Compound, Space group, Case, measured, Method, Remark, Result
orthorhombic In₅Zn₃Ba₂, Ibam, -, -, r2SCAN, -, modulus of elasticity in shear 27 GPa; Young's modulus (Y) 68 GPa
NaErF4, I41/amd, -, -, r2SCAN, 4f levels left out, calculated electronic band gap 7.81 eV
monoclinic CuAgO₂, C2/m, temperature: 300, -, "Boltzmann equation in PET-OMat, on a structure that the potential relaxed and DFT didn't", -, "off-diagonal fraction κOD/κL at 300 K (phonon Boltzmann transport, MLFF) 0.48 %; four-phonon scattering fraction for heat-carrying phonons at 300 K (BTE, MLIP) 15.8 %; phonon MFP at 50% of cumulative κL at 300 K from the Boltzmann transport equation with an MLIP 32.1 nm; lattice thermal conductivity κa at 300 K (Boltzmann transport, ML potential) 2.04 W/m·K; κph,b (300 K, MLIP + BTE) 44.14 W/m·K; κL,c(300 K) from MLIP + phonon BTE 17.01 W/m·K"
antifluorite dimagnesium germanide, -, -, -, a fit to the RPA's screening (on r2SCAN's bands), -, range-separation parameter μ 1.13 Å⁻¹
(100)-oriented sulvanite-type copper vanadium telluride surface, -, -, -, r2SCAN, -, E_vac − E_VBM 4.40 eV
rhombohedral magnesium zirconium trioxide, R3c, -, -, evGW0, -, calculated electronic band gap 7.55 eV
rhombohedral GdNaSe₂, R3̄m, -, -, HSE06, -, calculated electronic band gap 2.71 eV
HgAs2, P-3m1, -, -, r2SCAN+rVV10, -, enthalpy of formation 0.04 eV/atom
monoclinic rubidium ozonide, P2₁, -, -, r2SCAN+rVV10, -, enthalpy of formation -0.71 eV/atom
hexagonal AlScCO, P6₃mc, -, "AlScCO (R-3m): volume 11.55 Å³/atom (293 K, diffraction)", rev-vdW-DF2, -, mean atomic volume 11.6 A^3/atom
cubic Ga₃Mn₂, P4₁32, non-spin-polarized, -, r2SCAN, -, mass density 8.29 g/cm³; energy of cohesion 2.81 eV/atom; density of states at the Fermi level 0.494 per eV per atom
(100)-oriented orthorhombic GaFe₁₄Mn surface, Cmmm, -, -, r2SCAN, -, surface energy per unit area 2.20 J m⁻²